When CaBeAs2 in I4/mmm is calculated with r²SCAN, for the best-conducting or the mean polarisation, the lowest plasmon energy (best-conducting or mean polarization) is 16.33 eV.

We ran PBEsol, quasi-harmonic to first order on D03 TbMg3 and found that its direction-averaged linear CTE at 300 K from PBEsol is 18.4 10⁻⁶/K, its PBEsol Grüneisen parameter γ at 300 K is 1.39 and its isochoric thermal pressure coefficient at 300 K calculated with the PBEsol functional is 2.29 MPa/K.

We ran DFT (r2SCAN) on LaHCl in P4/nmm, #129 and found that its net spin moment is 0.00 μB/atom.

When CsLiSO3·2H2O in Cm, #8 is calculated with DFT (r2SCAN), the ρ is 2.79 g/cm3, the E_hull (compound itself excluded from the hull) is 45 meV per atom and the cohesive energy per atom is 3.87 eV/atom.

When corundum-type Ti2O3 in R-3c is calculated with DFT (r2SCAN), the average volume per atom is 10.3 Å3/atom. Measurements on it find a volume of 10.53 Å³/atom (diffraction).

We ran optB86b-vdW on LiPbSeBr in P4/nmm, #129 and found that its ρ is 5.36 g/cm3 and its E_hull (compound itself excluded from the hull) is 92 meV per atom.

We ran Boltzmann equation in PET-MAD, on a structure that the potential relaxed and DFT didn't on Ag2LaGaS4 in I222, #23 (temperature: 200) and found that its proportion of lattice thermal conductivity due to interband phonon tunnelling at 200 K (Boltzmann transport, machine-learned interatomic potential) is 21 %, its four-phonon scattering fraction for heat-carrying phonons at 200 K (BTE, MLIP) is 18 % and its phonon mean free path at which the normalized cumulative κL reaches 0.5 (BTE with an MLFF, T = 200 K) is 3.4 nm.

We ran hybrid DFT (HSE06) on Sr2Pb2Al2O7 in P-3m1, #164 and found that its formation energy is -2.43 eV/atom.

We ran r²SCAN+rVV10 on KNaCl2 in R-3m, #166 and found that its ρ is 2.15 g/cm3, its E_hull (compound itself excluded from the hull) is 18 meV per atom and its cohesive energy per atom is 3.37 eV/atom. In experiments on Na0.5K0.5Cl (alloy, Fm-3m), the density is 2.0368 g/cm³ (directly measured bulk density, includes Schottky defects).

When CaMgZn2Si2 in P-6m2 is calculated with DFT (r2SCAN), the average volume per atom is 18.6 Å3/atom.

We ran DFT (r2SCAN) on Ta2GeC in P63/mmc, #194 and found that its net spin moment is 0.00 μB/atom.

We ran r²SCAN, of the electrons alone, at long wavelengths on LiAsTe2 in R-3m and found that its birefringence is 1.530 and its refractive index n is 4.500.